First-principles data

DFT-LDA gives an isolated sheet of Hf4S10Ti (space group C2/m) (2 layers) a conduction band minimum below the vacuum level of 5.86 eV. PBE0@PBE predicts that the (100) surface of BaLaGaO4 (space group I4mm) (7.9 Å film) has a conduction band minimum below the vacuum level of 1.66 eV. revPBE+D3(BJ) predicts that a sheet of PAsO4 has a conduction band minimum below the vacuum level of 4.08 eV. DFT (PBEsol) gives the (11-20) surface of AlBN2 (space group P3m1) (4.3 Å film) a conduction band minimum below the vacuum level of 3.14 eV. r2SCAN meta-GGA gives the (001) surface of periclase (magnesium monoxide) (12.6 Å film) a conduction band minimum below the vacuum level of 1.12 eV. Experimentally, MgO (Fm-3m) has an electron affinity of 0.85 eV. r2SCAN+rVV10 gives an isolated sheet of 3R-molybdenum(IV) selenide (3 layers) (remark: doubtful) a conduction band minimum below the vacuum level of 4.20 eV. DFT (PBEsol) gives the (11-20) surface of AlAs4In2Sc (space group P3m1) (8.4 Å film) a conduction band minimum below the vacuum level of 3.99 eV. PW91 gives the (0001) surface of 4H-germanium (space group P63/mmc) (13.3 Å film, hydrogen-capped) a conduction band minimum below the vacuum level of 4.37 eV. DFT-LDA predicts that the (0001) surface of beta-trigermanium tetranitride (space group P63/m) (7.7 Å film) has a conduction band minimum below the vacuum level of 5.42 eV. DFT (PBEsol) gives an isolated sheet of In3S2Sb3Se4Te3 (remark: doubtful) a conduction band minimum below the vacuum level of 5.04 eV. rev-vdW-DF2 predicts that an isolated sheet of BiGeSbTe4 (space group R3m) (1 layer) (remark: doubtful) has a conduction band minimum below the vacuum level of 4.99 eV. LAK gives a (100) surface slab of BaHCl (barium hydride chloride) (about 9 Å thick) a conduction band minimum below the vacuum level of 0.95 eV. DFT (PBE) gives the (010) surface of HfZrO4 (hafnium zirconate) (space group Pmmn) (5.4 Å film) a conduction band minimum below the vacuum level of 2.24 eV. DFT (PBEsol) gives the (110) surface of thortveitite-type YPS (10.8 Å film) a conduction band minimum below the vacuum level of 2.14 eV. HSE06 hybrid DFT predicts that an isolated sheet of GeSb2SeTe3 (space group R3m) (2 layers) (remark: doubtful) has a conduction band minimum below the vacuum level of 5.22 eV. HSE06@PBE gives the (11-20) surface of Al2PAs (space group R3m) (9.9 Å film) a conduction band minimum below the vacuum level of 4.34 eV. PBE+D4 gives the (100) surface of InLuO3 (space group C2/m) (17.5 Å film) a conduction band minimum below the vacuum level of 4.27 eV. DFT (PBE) predicts that the (110) surface of GaN5Sc4 (space group C2/m) (11.9 Å film) has a conduction band minimum below the vacuum level of 2.77 eV. DFT (PBEsol) gives a (11-20) film of MgZnSe2 (about 8 Å thick, with O for the outermost Se) a conduction band minimum below the vacuum level of 3.48 eV. RPBE gives the (100) surface of CGeSi2 (space group Pmn21) (8.6 Å film) a conduction band minimum below the vacuum level of 4.26 eV. HSE06 hybrid DFT gives a substitutional vanadium impurity at the tungsten site in a sheet of WS2 (tungsten(IV) sulfide) (14.3% V) (remark: doubtful: the step to a band edge, which was taken from another method's bands, may not hold here) a conduction band minimum below the vacuum level of 5.68 eV. r2SCAN+D3(BJ) predicts that an isolated sheet of 1T-hafnium(IV) sulfide (2 layers) has a conduction band minimum below the vacuum level of 5.09 eV. LAK predicts that the (001) surface of B1 rubidium chloride (19.6 Å film) has a conduction band minimum below the vacuum level of 1.04 eV. Experimentally, RbCl (Fm-3m) has an electron affinity of 0.5 eV (film, photoelectric yield with synchrotron radiation). DFT (PBEsol) gives the (110) surface of rock salt NaCl (4.0 Å film) a conduction band minimum below the vacuum level of 1.96 eV. As measured, NaCl (Fm-3m) has an electron affinity of 0.5 eV.